Simulation summary

Au3In2 in P-3m1 by r2SCAN → density of states within about 0.2 eV of the Fermi level 0.265 states/eV per atom
Sr$_{2}$CN$_{2}$Cl$_{2}$ in P-3m1 by HSE06 → volume 25 Å³/atom [expt.: Sr2CN2Cl2 (C2/m): volume = 20.98 Å³/atom (diffraction)]
C$_{14}$H$_{16}$N$_{2}$O$_{6}$ in P-1, at 4 GPa by HSE06+D3(BJ) → calculated smallest direct gap 2.540 eV
MAX-phase Ta$_{2}$GaC by r2SCAN → density of states within about 0.2 eV of the Fermi level 0.360 states/eV per atom
intermetallic InGa$_{2}$ in I4/mmm by BEEF-vdW (remark: doubtful: the k-mesh, or the interpolation on it, may be too coarse) → volume 23 Å³/atom
GaB2P2Sb in P3m1 by HSE06 (remark: doubtful: it includes the strain energy of another functional's geometry) → formation energy 0.0 eV/atom
Si3Ge5 in R3m by r2SCAN → volume 22 Å³/atom
Mg2Ni10As3P in C2, -1.5% biaxial strain in the (010) plane by r2SCAN → volume 13 Å³/atom
MgCdZnS$_{3}$ (magnesium cadmium zinc sulfide) in P6$_{3}$mc by MACE-MPA-0 (machine-learned potential) → volume 23 Å³/atom
AuCoS$_{2}$ (gold cobalt sulfide) in P2/c by optB88-vdW → volume 17 Å³/atom
Sr$_{3}$Mg$_{2}$Ag$_{2}$Sb$_{4}$ (strontium magnesium silver antimonide) in P-3m1, cell parameters taken from Sr$_{3}$Mg$_{2}$Ag$_{2}$As$_{4}$ by PBEsol → density of states within about 0.4 eV of the Fermi level 0.136 states/eV per atom, shear modulus (Hill average) 39.47 GPa, Young's modulus (Hill average) 102.7 GPa, elastic constant C11 165.6 GPa, elastic constant C12 89.59 GPa, elastic constant C13 55.33 GPa
intermetallic Zr$_{2}$IrNi$_{3}$ in R-3m by PET-OMat-S (machine-learned potential) → volume 15 Å³/atom